DFT results

crystal; symmetry; system; theory; remark; result; experiment
2H-MoTe2; -; uniaxial strain ε = +2% along [0001]; r2SCAN+rVV10; without LO-TO splitting; highest zone-center phonon 293 cm⁻¹; unstrained MoTe2 (P63/mmc): highest zone-centre phonon 290 cm⁻¹ (micro-Raman)
GaZr2C; P63/mmc; -; SevenNet-0 (machine-learned potential); -; lowest optical phonon at the zone centre (negative if imaginary) 48.34 cm⁻¹; -